At the MACE-MPA-0 (machine-learned potential) level, MgY2Se4 spinel shows an atomic volume of 28.8 Å3/atom.
According to DFT-PBEsol, SnSi3C2Ge2 (Pmm2) has an atomic volume of 16.6 Å3/atom.
At the DFT-PBE level, Ag2Cu2Al (R3m) (+1.2% uniaxial strain along [0001]) shows an atomic volume of 15.3 Å3/atom.
At the MACE-MPA-0+D3(BJ) (machine-learned potential) level, cubic BSb (F-43m, cubic) shows an atomic volume of 18.3 Å3/atom.
According to DFT-PBE, tetragonal Ca2BaPAs (P4mm, tetragonal) (-0.8% (100) biaxial strain) has an atomic volume of 36.3 Å3/atom.
According to DFT-PBE, gamma-AlTi (+1.2% (100) biaxial strain) has an atomic volume of 16.5 Å3/atom.
According to DFT-PBE, alpha-MnS (Fm-3m, cubic) (remark: not the ground state) has an atomic volume of 16.5 Å3/atom. When MnS (Fm-3m) is measured, the volume is 17.82 Å³/atom (diffraction).
At the DFT (LDA) level, In3AlPAs3 (P3m1) shows an atomic volume of 25.3 Å3/atom.
According to DFT (LDA), alpha-GeSe (Pnma, orthorhombic) has an atomic volume of 22.5 Å3/atom. As measured, it has a volume of 22.57 Å³/atom (diffraction).
According to GFN1-xTB (tight binding), monoclinic Bi3SbTe6 (Pm, monoclinic) (+1.2% [100] uniaxial strain) has an atomic volume of 30.4 Å3/atom.
At the DFT-PBEsol level, orthorhombic CdAg7 (Cmmm, orthorhombic) (-2% (010) biaxial strain) shows an atomic volume of 16.7 Å3/atom.
At the LAK level, ScInN2 (R-3m) (-1% biaxial strain in the (0001) plane) shows an atomic volume of 12.2 Å3/atom.
According to DFT-PBEsol, matlockite (PbFCl) (P4/nmm) (-3% uniaxial strain along [001]) has an atomic volume of 19.7 Å3/atom. As measured, unstrained PbFCl (P4/nmm) has a volume of 20.31 Å³/atom (diffraction).
At the PBE+D2 level, rhombohedral ZnSiN2 (R3m, rhombohedral) (+1.6% (0001) biaxial strain) shows an atomic volume of 10.8 Å3/atom.
According to DFT-PBEsol, Sn2GeC (Pmm2) has an atomic volume of 21.1 Å3/atom.
According to PET-OMAD-S (machine-learned potential), GeSiN2O (P21) (+0.75% biaxial strain in the (100) plane) has an atomic volume of 13.0 Å3/atom.